Computed values

When tellurium-site antimony in a sheet of ScTeI (dopant: Sb, 25%) is calculated with PBEsol (remark: doubtful), the work function is 5.39 eV.

We ran PBEsol on a (100) film of Mo2SiGe (about 10 Å thick, with W for the outermost Mo) and found that its work function is 4.44 eV.

When a thin (100)-oriented layer of ordered Sn0.5Ge0.5O2 (thickness ≈ 10 Å, indexed as {110} in the underlying tetragonal cell, Te substituted for the outermost O) is calculated with LDA, the work function is 4.86 eV.

We ran rev-vdW-DF2 on the B1 LaSe (110) surface (10.6 Å thick layer) and found that its work function is 2.84 eV.

When Pt (Fm-3m) is measured, the work function is 5.65 eV (thermionic). When the (11-20) surface of hcp Pt (space group P63/mmc) (6.9 Å film) is calculated with PBE, the work function is 4.99 eV.

When the (001) surface of rock-salt LaSb (space group Fm-3m) (16.4 Å film) is calculated with rev-vdW-DF2, the work function is 4.08 eV.

We ran LDA on the Bh-ordered PtCo (11-20) surface (9.4 Å thick layer) and found that its work function is 5.22 eV.

Experiment gives the (001) surface of Ni (Fm-3m) a work function of 5.22 eV ((001) face). We ran PBEsol on the (001) surface of Ni (space group Fm-3m) (5.2 Å film) and found that its work function is 5.03 eV.

When the Hf4CN (100) surface (space group Cmmm, orthorhombic) (7.6 Å thick layer) is calculated with PBEsol, the work function is 3.69 eV.

We ran PBEsol on the NiRu (10-10) surface (space group R-3m, rhombohedral) (4.5 Å thick layer) and found that its work function is 4.85 eV.

When a (100) film of MnAlGe (about 8 Å thick, with Hf for the outermost Mn) is calculated with RPBE, the work function is 3.00 eV.

When the NiPtTi2Si2 (100) surface (space group Pmn2_1, orthorhombic) (5.6 Å thick layer) is calculated with PBEsol, the work function is 4.56 eV.

As measured, Mn (α, I-43m) has a work function of 3.83 eV. When the Mn (001) surface (space group Fm-3m, cubic) (10.5 Å thick layer) is calculated with PBEsol (remark: doubtful), the work function is 4.41 eV.

When the (100) surface of CeRuPO (space group P4/nmm) (6.0 Å film) is calculated with PBEsol, the work function is 3.75 eV.

We ran PW91 on a thin (010)-oriented layer of NiHf (film thickness ~15 Å) and found that its work function is 3.86 eV.

In the lab, IrTe2 (P-3m1) shows a work function of 5.3 eV (single crystal, (001) face, 298 K, photoemission secondary-electron edge). When the IrTe2 (010) surface (space group C2/m, monoclinic) (4.0 Å thick layer) is calculated with r2SCAN, the work function is 4.48 eV.

When the TiHfN (100) surface (space group Cmmm, orthorhombic) (13.9 Å thick layer) is calculated with PBEsol, the work function is 3.64 eV.

Experiment gives Ti (hcp, P63/mmc) a work function of 4.33 eV. We ran PBEsol on the fcc Ti (001) surface (12.3 Å thick layer) and found that its work function is 4.15 eV.

We ran PW91 on a thin (001)-oriented layer of Al12Ta (≈8 Å thick, Al → Ag substitution at the outermost Al sites) and found that its work function is 4.48 eV.

We ran PBEsol on the (100) surface of TaWGe4 (space group Cmmm) (7.1 Å film) and found that its work function is 4.39 eV.

We ran PBE on selenium-site chlorine (next to 2 Hf and 1 Ti) in a sheet of ordered Hf0.5Ti0.5Se2 (dopant: Cl, 6.25%) and found that its work function is 5.11 eV.

When the ordered Hf0.5Ti0.5N (100) surface (space group P4/nmm, tetragonal) (9.4 Å thick layer) is calculated with PBE, the work function is 3.49 eV.

When a freestanding sheet of HfSTe (space group P3m1, trigonal) (1L nanosheet) is calculated with PBE+D3(BJ), the work function is 4.73 eV.

When a freestanding sheet of ordered Zr0.5Ti0.5Br (space group P3m1, trigonal) (2-layer) is calculated with LDA (remark: doubtful), the work function is 4.42 eV.